| crystal | symmetry | case | theory | remark | result | lab value |
|---|---|---|---|---|---|---|
| ScNbSi2 | Pmc21 | (010) surface, 10.4 Å film | PBE | - | mean density of states in a window of roughly ±0.2 eV centred on E_F 0.698 states/eV per atom | - |
| Cs4Sn3PbI12 | Pm | - | revPBE | doubtful: it includes the strain energy of another functional's geometry | energy relative to the composition-weighted average of CsPbI3 and CsSnI3 in their Pnma forms 0.104 meV/atom | - |
| In2GaSb3 | P3m1 | Mg substituting for Ga (Mg_Ga), 1-in-4 replacement | r2SCAN | - | unit-cell parameter a 4.552 Å; cell parameter along the c axis 11.17 Å; average distance from the dopant site to its 4 nearest neighbors 2.797 Å; per-atom volume change ΔV/V_0 0.886 % | - |
| calcium metavanadate (CaV2O6) | C2/m | neutral Ca self-interstitial (Ca_i), supercell size: 27 atoms | PW91 | - | net spin magnetisation per cell 2 Bohr magnetons; largest local magnetic moment (spin contribution) 0.516 Bohr magnetons | - |
| hcp indium | P6_3/mmc | (0001) slab, 10.5 Å slab | PBEsol | - | γ_surf 0.42 J m⁻² | In (I4/mmm): mean surface energy = 0.63 J/m² (generally measured just below the melting point) |
| ordered Mg0.2Cd0.8Ag | P4/mmm | - | PBE | - | mean density of states in a window of roughly ±0.4 eV centred on E_F 0.251 states/eV per atom | - |
| In6P4SbAs | C2 | - | GFN1-xTB (tight binding) | - | volume per atom 27.8 A^3/atom | - |
| ZnP2 | - | (001) film, about 14 Å thick, with As for the outermost P | AM05 | - | calculated direct band gap 1.835 eV | - |
| BaCo2As2 | I4/mmm | (101) surface, 7.4 Å film | PBEsol | - | work function Φ 3.86 eV | - |
| indium(I) bromide (InBr) | Cmcm | free-standing 2D crystal, 2-layer | PBE0@PBE | - | calculated direct band gap 2.830 eV | bulk InBr (Cmcm): smallest direct gap = 2.33 eV (2 K, polarised reflection) |
| Al3InBP5 | Cm | - | SevenNet-0 (machine-learned potential) | doubtful: the cell and its end members may not have kept one structure | energy relative to the composition-weighted average of In4BP5 and Al4BP5 in their Cm forms -0.766 meV/atom | - |
| Ga3AlIn2N6 | P31m | - | PBEsol | - | electron effective mass 0.14 m_e | - |
| Ru3RhCo2Al6 | P2/m | - | MACE-MPA-0 (machine-learned potential) | without LO-TO splitting | ω_max(Γ) 367 cm⁻¹ | - |
| W3S4Se2 | Cm | Cl substituting for S (site 1 of 4), 5% Cl | optB88-vdW | - | calculated widest DOS gap near the Fermi level E_F 0.838 eV; calculated E_gap (HOMO-LUMO) 0.000 eV | - |
| Ga2Al2P3As | Pmm2 | - | PBEsol+D3 | - | calculated widest DOS gap near the Fermi level E_F 1.298 eV; calculated E_gap (HOMO-LUMO) 1.298 eV | - |
| Ga2AlPAs2 | I-4m2 | - | PET-OMat-S (machine-learned potential) | without LO-TO splitting | ω_max(Γ) 377 cm⁻¹ | - |
| YSc3InN5 | Imm2 | (010) slab, 6.9 Å slab | MACE-MPA-0 (machine-learned potential) | - | γ_surf 1.10 J m⁻² | - |
| InGaAlAs3 | P3m1 | - | SevenNet-0 (machine-learned potential) | - | lowest zone-centre optic mode frequency (negative when imaginary) 45.32 cm⁻¹ | - |
| c-boron nitride | - | - | PBE0 | - | calculated VBM–CBM gap 6.54 eV | band gap = 6.0 eV (cubic (zincblende), indirect) |
| CoNi3Si8 | Pmmm | neutral Ni vacancy (site 2 of 2), 24-atom cell, from the pure elements | PBE | doubtful: it includes the strain energy of another functional's geometry | formation enthalpy 2.09 eV | - |
| In3Al2P3As2 | Cm | neutral In vacancy (V_In) (site 1 of 3), 30-atom cell, chemical potentials of the pure elements | PET-OMat-S (machine-learned potential) | - | formation enthalpy 3.46 eV | - |
| rutile titanium dioxide | - | (110) slab, 9.7 Å slab | PBE | - | VBM depth below vacuum 7.38 eV | ionisation energy = 8.2 eV ((110) face) |
| beta-gallium oxide | C2/m | (001) slab, 11.3 Å slab | HSE06@PBE | - | calculated direct band gap 2.868 eV | bulk Ga2O3 (β, C2/m): smallest direct gap = 4.9 eV (ARPES) |
| PtSeS | - | free-standing 2D crystal | PET-OMat-S (machine-learned potential) | doubtful: the cell and its end members may not have kept one structure | mixing enthalpy ΔH_mix with respect to PtS2 and PtSe2 in the same 2D structure 8.455 meV/atom | - |